Calculated properties

At the LDA level, TiVWGe6 (P2) (uniaxial strain ∥ [010]: +2.4%) shows a density of electronic states g(E) within roughly 0.2 eV on either side of the Fermi level of 0.499 states/eV per atom.
At the PBE level, CoNi3Si4 (Pmc21) (+0.8% biaxial strain in the (001) plane) shows a V/N of 12 Å^3/atom.
At the PBEsol level, In4AlGaAs2Sb4 (Cm) ((010) plane strained biaxially by +0.5%) shows a longest Al bond length in the first coordination shell of 2.666 Å and a strain along the (010) plane normal of -0.330 %.
At the LDA level, In3Al3N2Sb4 (P3m1) (remark: doubtful: it includes the strain energy of another functional's geometry) shows an E_f of -0.1 eV per atom.
At the PBE level, rock-salt ErSb (Fm-3m) (+2% biaxial strain parallel to (111), zero out-of-plane strain) shows a total magnetic moment per atom of 1.3 Bohr magnetons per atom.
According to PET-OMat-S (machine-learned potential), VSeTe (P-3m1) (P-3m1 atomic arrangement with 25% mixed pairs) (remark: doubtful: it includes the strain energy of another functional's geometry) has an energy per atom referenced to the P-6m2-ordered phase with 30% unlike pairs of -18.99 meV per atom.
According to r²SCAN, rock-salt CuBr has a bulk elastic modulus of 59 GPa. In experiments on CuBr (F-43m), the bulk modulus is 36.6 GPa (powder, high-pressure neutron diffraction).
According to PBE+U, GdCu4Ga4Al4 (I4/mmm) has an E_f of -0.3 eV per atom.
According to HSEsol, a sheet of BiSBr (ε_biax = +0.75% in plane) has an E_vac − E_CBM of 5.1 eV.
At the MACE-MPA-0 (machine-learned potential) level, LaYAl2O6 (I-42m) (uniaxial strain ∥ [001]: -1.5%) shows an elastic strain energy of 2.119 meV per atom and a stress along the uniaxial loading direction (positive for tension) of -4.231 GPa.
According to PBE, MnSiN2 (Pna21) has an a of 5.234 Å, a unit-cell parameter b of 6.427 Å, a c lattice constant of 5.115 Å, a density of 4.287 g cm⁻³, a mean NN distance of 1.835 Å and a minimum distance from Mn to its nearest neighbors of 2.081 Å. In experiments on it, a = 5.248, b = 6.511, c = 5.07 Å (diffraction, on the paper's own axes) and the density is 4.22 g/cm³ (β-NaFeO2 type, directly measured, not X-ray).
According to AM05, In2Al4NP5 (Cm) has a calculated bandgap of 0.0 eV.
At the r²SCAN level, SiC (Pmm2) (+2.4% biaxial strain parallel to (010), zero out-of-plane strain) shows a density of electronic states g(E) within roughly 0.2 eV on either side of the Fermi level of 0.139 states/eV per atom and a mean in-plane normal stress in the tension-positive convention of 8.992 GPa.
At the PBEsol level, chalcopyrite MgSiP2 (I-42d) (remark: without LO-TO splitting) shows a highest Γ-point phonon frequency of 480 1/cm.
According to GW (G₀W₀@PBE), HfSiO4 (Cmmm) has a calculated bandgap of 3.7 eV. Experiment gives HfSiO4 (amorphous) a band gap of 6.0 eV.
According to PET-MAD-S 1.6+D3(BJ) (machine-learned potential), PtS2 (P-3m1) ((0001) plane strained biaxially by -0.8%) (remark: doubtful: it relaxed to a cell whose proportions differ from the given one's by over 8%) has a lowest Γ-point phonon frequency excluding acoustic modes (imaginary reported as negative) of 304.9 1/cm.
According to LAK, hexagonal diamond Si ((10-10) plane strained biaxially by -1%) (remark: without LO-TO splitting) has a highest Γ-point phonon frequency of 529 1/cm. In experiments on unstrained Si (4-layer polytype, P63/mmc), the highest zone-centre phonon is 516 cm⁻¹ (powder, Raman at room temperature).
At the rVV10 level, SnBiBr (P3m1) shows a density of electronic states g(E) within roughly 0.2 eV on either side of the Fermi level of 0.423 states/eV per atom, an average band velocity magnitude at E_F of 7.950 10⁵ m/s, a VRH shear modulus G of 4.29 GPa, an aggregate Young's modulus Y (VRH) of 12.28 GPa, an elastic modulus C11 of 37.58 GPa and an elastic modulus C12 of 29.04 GPa.
According to rev-vdW-DF2, Li2RhIn (F-43m) has a density of electronic states g(E) within roughly 0.2 eV on either side of the Fermi level of 0.368 states/eV per atom and an average band velocity magnitude at E_F of 7.393 10⁵ m/s.
At the r²SCAN+D3(BJ) level, cubic Ca2Si shows a calculated bandgap of 0.8 eV. Measurements on Ca2Si (Pnma) find a band gap of 0.9 eV (298 K).
According to HSE06, In8P3As5 (Pm) (Pm order with 46% unlike pairs) has a calculated direct band gap of 0.718 eV.
According to rigid-ion Morse (force field), BaSr2Ti3O9 (P4/mmm) (uniaxial strain ∥ [110]: -1.5%) has a V/N of 12 Å^3/atom.
According to PBE, Cd2SSe (Cm) has a V/N of 28 Å^3/atom.
At the HSE06@PBE level, cubic ZnS ((001) plane strained biaxially by -0.5%) shows a calculated direct band gap of 3.418 eV. Experimentally, unstrained ZnS (sphalerite, F-43m) has a band gap of 3.67 eV.
According to optB88-vdW, Co3RuSi4 (R3) has a density of electronic states g(E) within roughly 0.2 eV on either side of the Fermi level of 0.599 states/eV per atom, a near-E_F spin polarization of -35.71 % and a maximum spin magnetic moment on a single atom of 0.244 μ_B.
At the PBEsol level, Cu2ClBr (Amm2) shows a density of 5.891 g cm⁻³, a mean NN distance of 2.507 Å, an a of 3.457 Å, a unit-cell parameter b of 3.505 Å, a c lattice constant of 11.28 Å and an average first-shell bond length around the Cu site of 2.603 Å.
According to LDA, TiIrO4 (P21/c) (-1.5% uniaxial strain along [001]) has a density of electronic states g(E) within roughly 0.4 eV on either side of the Fermi level of 0.379 states/eV per atom.
According to PET-OMAD-S (machine-learned potential), BaZrGe2Si2 (Imm2) has a lowest Γ-point phonon frequency excluding acoustic modes (imaginary reported as negative) of -30.76 1/cm.
At the PBE+U level, Zn2InCrO5 (P63/mmc) shows an a of 3.355 Å and a c lattice constant of 22.83 Å.
According to PET-OMat-S (machine-learned potential), rock-salt YBi has a V/N of 32 Å^3/atom.
At the PET-OMat-S (machine-learned potential) level, AlB2-type BaGa2 (P6/mmm) shows a V/N of 29 Å^3/atom.
At the r²SCAN+rVV10 level, Au4InSn (C2) (remark: doubtful: it includes the strain energy of another functional's geometry) shows an E_f of -0.1 eV per atom.